Simulation summary

Within PBE, LiMg3MnTe5 in C222_1 is found to have a crystallographic density Dx of 3.90 g cm⁻³, an energy relative to competing phases of 87 meV atom⁻¹, a cohesive energy of 2.85 eV/atom and a density of states at the Fermi energy of 0.43 per eV per atom.
Within r2SCAN, NaTaF6 in R-3 is found to have a G of 7.3 GPa and an E of 13 GPa.
Within r2SCAN, ReCoIr6 in P4/nmm is found to have an E_form of -0.1 eV/atom.
divanadium pentoxide in I4_1 was studied in r2SCAN, where its crystallographic density Dx equals 1.85 g cm⁻³ and its cohesive energy equals 5.78 eV/atom. Experimentally, V2O5 (Pmmn) has a density of 3.35 g/cm³ (298 K). Experimentally, V2O5 (orthorhombic, Pmmn) has a cohesive energy of 3802 kJ/mol (atomization energy at 0 K).
Within r²SCAN+U, Cl6FeLiNi in Pnn2 is found to have a largest local moment of 4.05 Bohr magnetons, a magnetisation μ0M of 0.00 T and an E(lowest non-FM order) − E(FM) of -50 meV per magnetic atom.
Hg11Te9 in P3m1 was studied in r2SCAN, where its crystallographic density Dx equals 7.94 g cm⁻³, its energy relative to competing phases equals 23 meV atom⁻¹, its cohesive energy equals 1.43 eV/atom and its density of states at the Fermi energy equals 0.066 per eV per atom.
CuKSe3Th in Cmcm was studied in r²SCAN+rVV10, where its E_form equals -1.5 eV/atom.
Within r2SCAN, lanthanum orthotantalate in P2/c is found to have an ion-clamped dielectric constant (r²SCAN) of 4.33. Experiment gives LaTaO4 (monoclinic P21/c) an electronic permittivity of 4.63 (ceramic, 300 K, infrared reflectivity fit).
Within r2SCAN, As2CdNa2Sr in Pmc2_1 is found to have an average volume per atom of 25 Å^3/atom.
Cs2BaOsO6 in Fm-3m was studied in r2SCAN, where its calculated band-gap energy equals 1.4 eV.
PbO-type iron monoselenide was studied in r²SCAN+rVV10, where its calculated band-gap energy equals 0.6 eV.
Within HSE06, CsCuI3 in I4/mmm is found to have a calculated band-gap energy of 0.7 eV.
La3NS3 in Pnma was studied in DD-r²SCANH with spin-orbit coupling, where its difference between the lowest direct and fundamental band gaps (E_dir − Eg) in DD-r2SCANH equals 0.04 eV.
Within HSEsol, AuCsSb in Cmcm is found to have an E_form of -0.5 eV/atom.
Br4GeNa2 in Cmmm was studied in r²SCAN+rVV10, where its E_form equals -1.3 eV/atom.
Th6FeGe3 in Immm was studied in r2SCAN, where its largest local moment equals 2.50 Bohr magnetons, its magnetisation μ0M equals 0.00 T, its modulus of the electron spin polarization P(EF) equals 0.0 % and its E(lowest non-FM order) − E(FM) equals -20 meV per magnetic atom.
Within r2SCAN, O8PRu2Tl in C2 is found to have a net magnetic moment μ of 0.0 μB per atom.
PbHSBr in C2/m was studied in r²SCAN+rVV10, where its net magnetic moment μ equals 0.0 μB per atom.
CoF4LiNa in Cmcm was studied in PBE, where its crystallographic density Dx equals 3.17 g cm⁻³, its energy relative to competing phases equals 44 meV atom⁻¹ and its cohesive energy equals 4.10 eV/atom.
Cs3PdSb in Cmcm was studied in r²SCAN+rVV10, where its crystallographic density Dx equals 4.68 g cm⁻³, its energy relative to competing phases equals 67 meV atom⁻¹, its cohesive energy equals 2.31 eV/atom and its density of states at the Fermi energy equals 0.22 per eV per atom.
uranium dibismuthide in P4/nmm was studied in r²SCAN+rVV10, where its E_form equals -0.3 eV/atom. When UBi2 (P4/nmm) is measured, the formation enthalpy is -102.5 kJ/mol (298 K).
Within r²SCAN+D3, I7STa3 in P3m1 is found to have a crystallographic density Dx of 7.22 g cm⁻³ and an energy relative to competing phases of -11 meV atom⁻¹.
Within r2SCAN, HgLu3N in Pm-3m is found to have a net magnetic moment μ of 0.0 μB per atom.
Within PBE, TiZn2 in P6_3/mmc is found to have a largest local moment of 0.93 Bohr magnetons, a magnetisation μ0M of 0.31 T, a modulus of the electron spin polarization P(EF) of 20 % and an E(lowest non-FM order) − E(FM) of 27 meV per magnetic atom.
Au2CdLu2 in P4/mbm (spin polarization neglected) was studied in r2SCAN, where its G equals 30 GPa and its E equals 80 GPa.
AgCuKO4 in C2/m (wavelength: 633, thickness: 10) was studied in r²SCAN, for the best-conducting or the mean polarisation, where its first plasmon energy Ep (best-conducting or mean polarisation) equals 0.85 eV.
AuCr2Pt in Pmmm was studied in PBE, where its E_form equals -0.1 eV/atom.
Within r2SCAN, La4Ga9Ge in Amm2 is found to have an E_form of -0.8 eV/atom.
dipotassium ditelluride in I4/mcm was studied in r2SCAN, where its net magnetic moment μ equals 0.0 μB per atom.
Within PBE, Ba3Er4O9 in R3 (gap: HSE06, wavelength: 589, thickness: 500) (remark: 4f levels left out) is found to have a calculated Kane energy EP of the lowest direct interband transition of 1.13 eV.
Within PBE, AgPt2Sc in Fm-3m is found to have a net magnetic moment μ of 0.0 μB per atom.
Cl3Dy2O3Tb in Cmme was studied in PBE, where its crystallographic density Dx equals 6.83 g cm⁻³ and its energy relative to competing phases equals 40 meV atom⁻¹.